Q: What does GGA-PBEsol give for hexagonal close-packed aluminum?
A: The ρph(300 K) in the ab plane is 2.821 uOhm cm, the c-axis electron-phonon resistivity at 300 K is 2.433 uOhm cm, the e-ph coupling constant is 0.475 and the average distance an electron travels between collisions at 300 K is 18.49 nm.
In experiments on Al (Fm-3m), the resistivity is 2.6 μΩ cm (bulk) and the resistivity is 2.65 μΩ cm (polycrystal, 293 K, handbook value). In experiments on Al (fcc, Fm-3m), the electron–phonon coupling constant is 0.381 (tunnelling spectroscopy).

Task: estimate the rVV10 result for Ge₂NiF₆ (P3̄, trigonal) (remark: doubtful: the cell may not be fully relaxed).
Answer: lattice parameter a 5.886 Å, c 4.216 Å, crystal density 4.174 g/cc and mean nearest-neighbor separation 1.993 Å

Q: What does rMS-RPBEl give for rock salt hafnium carbide (Fm3̄m, cubic)?
A: The D(E) averaged from about 0.2 eV below to about 0.2 eV above EF is 0.134 states/eV per atom.

Q: What does rMS-RPBEl give for TiNb₃CN₃ (Pm3̄m, cubic)?
A: The V/N is 10.6 Å^3/atom.

Task: estimate the HSE result for ordered Hf₀.₂₅Zr₀.₇₅IrAs (P4̄3m, cubic).
Answer: calculated band gap 0.94 eV

Q: What does r2SCAN+D3(BJ) give for TiSn₂S₃Se₃ (P3m1, trigonal)?
A: The average electron effective mass is 0.85 m_0.

Task: estimate the GGA-PBEsol result for Mg₂Sc₂Rh₃ (R3̄m, rhombohedral).
Answer: D(E) averaged from about 0.2 eV below to about 0.2 eV above EF 0.443 states/eV per atom, Voigt–Reuss–Hill shear modulus 40.29 GPa, Young's modulus E in the Hill approximation 106.7 GPa, single-crystal elastic constant C11 168.7 GPa, single-crystal elastic constant C12 79.77 GPa and single-crystal elastic constant C13 67.32 GPa

Task: estimate the MGGAC result for Ca₂Rh₃Ni (R3̄m, rhombohedral).
Answer: calculated band gap 0.00 eV

Q: What does PET-OMat-S (machine-learned potential) give for Ni₂AlGe (P4/mmm, tetragonal)?
A: The highest Gamma-point phonon wavenumber of the calculated cell is 308.6 cm-1.

Q: What does GGA-PBEsol give for Cs₃KAuI₂Cl (Pm, monoclinic)?
A: The V/N is 46.2 Å^3/atom.

Task: estimate the r2SCAN+D3(BJ) result for ZrSSe (P2₁/m, monoclinic) ((100) in-plane biaxial strain of +0.75%).
Answer: lowest Γ-point phonon frequency excluding acoustic modes (imaginary reported as negative) 66.46 cm-1

Q: What does r²SCAN give for ordered Mg₀.₅Hg₀.₅SnAs₁.₅P₀.₅ (P1, triclinic) ((001) in-plane biaxial strain of +2.25%)?
A: The longest Mg bond length in the first coordination shell is 2.650 Å and the strain component in the direction normal to (001) is -2.679 %.